Calculations on InPS4 [C2/m] with r2SCAN+rVV10 yield a volume per atom of 22.8 Å³ per atom. In the lab, InPS4 (I-4) shows a volume of 23.87 Å³/atom (diffraction).

With r2SCAN solubilities by mass action, with pair-diffusion equations, we obtain for the annealed (750 °C/40 s) Ge stack of 60 nm at 1.5×10²⁰ Ga/cm³ over 1×10¹⁸ As/cm³ an activated dopant concentration at the surface of 15.0 10¹⁹ cm⁻³.

With GGA-PBE, we obtain for LiSrPt(0001) [P63/mmc] a γ_surf of 0.60 J m⁻².

With r2SCAN+rVV10, we obtain for Li4TeI2 [P-3m1] a calculated Eg (direct) of 3.89 eV.

Calculations on catangasite (Ca3Ga3TaSi2O14) [P321] with r²SCAN yield a formation energy of -2.91 eV/atom.

With r²SCAN, we obtain for InSn2TaO8 [C2/m] an Eb (hydrogenic acceptor) of 146.04 meV, an effective acceptor Bohr radius aA of 3.0 Å, an Eb (hydrogenic donor) of 18.21 meV, an effective Bohr radius of a hydrogenic donor of 22.4 Å and a static dielectric constant for point-charge screening of 17.6.

Calculations on low kalsilite (KAlSiO4) with r²SCAN yield a net spin moment of 0.00 μB per atom.

Calculations on the anion-first GaInAs2-on-Ga3InAs4 heterostructure containing Zn–S pairs at a strain of −1% with GGA-PBEsol yield a magnitude of the barrier strain of 2.80 %.

With GGA-PBEsol, we obtain for AlSb on +0.9%-strained AlGa3Sb4 (cation first) a magnitude of the barrier strain of 0.335 %.

With r²SCAN, we obtain for PtSiS(2 1 0) [P213] a γ_surf of 1.57 J m⁻².

With PBEsol, we obtain for Si: silicon with 2 Na and 1 H added, and 1 Si removed, in charge state −1, structure 91fd56 an energy relative to the initial configuration of -0.90 eV.

Calculations on Os2TiSi(3 3 1) [Fm-3m] with r²SCAN yield a γ_surf of 3.18 J m⁻².

Calculations on CdTe: CdTe with 1 As and 3 Se added, and 3 Te removed, in charge state +1, structure 1084d6 with PBEsol yield an energy relative to the initial configuration of -0.17 eV.

Calculations on the (010) surface of AlOBr [Pca21] with band alignment in G0W0 (on r2SCAN's bands) yield a G0W0 ionization potential of 9.03 eV and a one-shot GW electron affinity at the most stable facet of 2.86 eV.

With r2SCAN, we obtain for a crystal of ZnTe grown at anion share 1 and a temperature of 1000 °C, with lithium doping of 10^18.3 per cm³ a log10 p (cm^-3) of 19.48, a log10(compensating charge concentration [cm^-3]) of 15, a log10 of the solid solubility limit in atoms/cm³ of 20.75 and a dopant supersaturation of -0.854 eV.

Calculations on Ge:Ga ([Ga] = 10^20.15 cm⁻³) grown at 750 °C with HSE (25% exact exchange in Si, 33% in Ge) yield an acceptor level above the valence band maximum of 0.00983 eV.